With DFT (PBEsol), we obtain for S substituting for I in NaScN2I2 in P4/mbm (25% S) an a of 7.781 angstrom, a unit cell dimension c of 5.290 angstrom, a mean dopant–neighbour distance over the 4 closest atoms of 2.616 angstrom and a relative change in volume per atom of -5.946 %.
With DFT-LDA, we obtain for ordered Ge0.9Si0.1 in Cm, No. 8 an a of 6.870 angstrom, a unit cell dimension b of 3.966 angstrom and a unit cell dimension c of 16.33 angstrom.
Calculations on tantalum substituting for hafnium in C15 HfZn2 in Fd-3m, No. 227 (with 12.5% tantalum) with r2SCAN meta-GGA yield an a of 7.247 angstrom, a mean dopant–neighbour distance over the 16 closest atoms of 3.013 angstrom and a relative change in volume per atom of -1.212 %.
Calculations on CsBSe3 in P21/c, No. 14 with DFT (PBEsol) yield an a of 7.496 angstrom, a unit cell dimension b of 12.65 angstrom, a unit cell dimension c of 6.156 angstrom, a ρ_calc of 4.502 g/cm3, an average nearest-neighbor distance of 2.356 angstrom and a lattice angle β of the conventional cell of 105.8 degrees. Measurements on CsBSe3 (P21/c) find a = 7.57, b = 12.791, c = 6.171 Å (X-ray diffraction, on the paper's own axes).
Calculations on ordered Sn0.5Si0.5O2 in Cmmm, No. 65 with DFT (PBEsol) yield an a of 6.273 angstrom, a unit cell dimension b of 6.435 angstrom and a unit cell dimension c of 2.954 angstrom.
With r2SCAN meta-GGA, we obtain for oxygen substituting for nitrogen in Zr2N in P42/mnm, No. 136 (with 12.5% oxygen) an a of 5.414 angstrom, a unit cell dimension c of 3.302 angstrom, a mean dopant–neighbour distance over the 6 closest atoms of 2.289 angstrom and a relative change in volume per atom of -0.146 %.
With r2SCAN meta-GGA, we obtain for YHf2Zr in Pmm2, No. 25 an a of 3.298 angstrom, a unit cell dimension b of 5.186 angstrom and a unit cell dimension c of 5.764 angstrom.
With DFT (PBE), we obtain for TiSiC2 in P3m1, No. 156 an a of 3.249 angstrom, a unit cell dimension c of 5.158 angstrom, a ρ_calc of 3.521 g/cm3, an average nearest-neighbor distance of 1.926 angstrom and a shortest interatomic distance d_min of 1.889 angstrom.
Calculations on MgHfRe2Fe2 in Pm, No. 6 with DFT (PBEsol) yield an a of 4.983 angstrom, a unit cell dimension b of 8.214 angstrom, a unit cell dimension c of 4.984 angstrom, a ρ_calc of 12.87 g/cm3, an average nearest-neighbor distance of 2.597 angstrom and a lattice angle β of the conventional cell of 119.7 degrees.
With r2SCAN meta-GGA, we obtain for boron substituting for carbon (site 7 of 7) in Si8C7Ge in Pm, No. 6 (with 7.14% boron) an a of 5.588 angstrom, a unit cell dimension b of 3.131 angstrom, a unit cell dimension c of 10.69 angstrom, a mean dopant–neighbour distance over the 4 closest atoms of 1.954 angstrom and a relative change in volume per atom of 1.321 %.
Calculations on Nb substituting for Ti (site 1 of 3) in Ti5Al2C3 in R-3m (20% Nb) with DFT (PBE) yield an a of 3.095 angstrom, a unit cell dimension c of 48.71 angstrom, a mean dopant–neighbour distance over the 6 closest atoms of 2.248 angstrom and a relative change in volume per atom of 1.712 %.
Calculations on TiNbRu4Al2 in R-3m, No. 166 with DFT (PBEsol) yield an a of 4.298 angstrom and a unit cell dimension c of 21.04 angstrom.
Calculations on phosphorus substituting for oxygen (site 2 of 3) in thortveitite-type Mg2As2O7 (with 7.14% phosphorus) with DFT (PBE) yield an a of 6.896 angstrom, a unit cell dimension b of 8.666 angstrom, a unit cell dimension c of 4.954 angstrom, a mean dopant–neighbour distance over the 2 closest atoms of 2.223 angstrom and a relative change in volume per atom of 5.741 %.
With DFT (PBEsol), we obtain for CoAl2 in I4/mmm, No. 139 an a of 3.011 angstrom, a unit cell dimension c of 8.313 angstrom, a ρ_calc of 4.976 g/cm3, an average nearest-neighbor distance of 2.480 angstrom and a shortest interatomic distance d_min of 2.480 angstrom.
Calculations on nitrogen substituting for phosphorus in Ga3PAs2 in P3m1, No. 156 (substituted fraction x = 1/4) with DFT (PBE) yield an a of 3.955 angstrom, a unit cell dimension c of 9.678 angstrom, a mean dopant–neighbour distance over the 4 closest atoms of 2.111 angstrom and a relative change in volume per atom of -3.762 %.
Calculations on ordered GaP0.4As0.6 in Imm2, No. 44 with r2SCAN meta-GGA yield an a of 3.945 angstrom, a unit cell dimension b of 19.73 angstrom, a unit cell dimension c of 5.574 angstrom, a ρ_calc of 4.863 g/cm3, an average nearest-neighbor distance of 2.394 angstrom and a shortest interatomic distance d_min of 2.365 angstrom.
Calculations on La2FeAlO6 in R-3, No. 148 with DFT (PBEsol) yield an a of 5.365 angstrom and a unit cell dimension c of 13.00 angstrom.
With DFT (PBE), we obtain for bismuth substituting for niobium (site 1 of 3) in TaNb6C7 in R-3m, No. 166 (with 16.7% bismuth) an a of 3.209 angstrom, a unit cell dimension c of 56.59 angstrom, a mean dopant–neighbour distance over the 6 closest atoms of 2.559 angstrom and a relative change in volume per atom of 6.611 %.
With DFT (PBEsol), we obtain for a thin film exposing the (001) face of InTaO4 (roughly 8 angstroms thick) an a of 4.841 angstrom, a unit cell dimension b of 5.808 angstrom, an average nearest-neighbor distance of 1.936 angstrom and a thickness excluding van der Waals radii of 6.871 angstrom.
Calculations on Mg substituting for Sc (site 3 of 3) in ScAlN2 in Cm (1 in 6) with r2SCAN meta-GGA yield an a of 17.49 angstrom, a unit cell dimension b of 3.299 angstrom, a unit cell dimension c of 5.065 angstrom, a mean dopant–neighbour distance over the 4 closest atoms of 2.083 angstrom and a relative change in volume per atom of -0.623 %.
Calculations on tantalum substituting for niobium in WNbSi4 in C2/m, No. 12 (substituted fraction x = 1/6) with DFT (PBE) yield an a of 8.665 angstrom, a unit cell dimension b of 3.258 angstrom, a unit cell dimension c of 6.513 angstrom, a mean dopant–neighbour distance over the 10 closest atoms of 2.681 angstrom and a relative change in volume per atom of -0.013 %.
Calculations on YScInN3 in Imm2 with DFT (PBE) yield an a of 3.343 angstrom, a unit cell dimension b of 4.744 angstrom, a unit cell dimension c of 9.934 angstrom, a ρ_calc of 6.128 g/cm3, an average nearest-neighbor distance of 2.308 angstrom and a mean separation ⟨d⟩ between indium and its 6 closest neighbors of 2.388 angstrom.
With DFT (PBE), we obtain for PdNiGeSi in Pmn21 an a of 3.343 angstrom, a unit cell dimension b of 5.724 angstrom, a unit cell dimension c of 6.042 angstrom, a ρ_calc of 7.636 g/cm3, an average nearest-neighbor distance of 2.407 angstrom and a shortest interatomic distance d_min of 2.357 angstrom.
With r2SCAN meta-GGA, we obtain for magnesium substituting for chromium in NaCrSe2 in R-3m, No. 166 (with 25% magnesium) an a of 3.759 angstrom, a unit cell dimension c of 20.66 angstrom, a mean dopant–neighbour distance over the 6 closest atoms of 2.672 angstrom and a relative change in volume per atom of 1.713 %.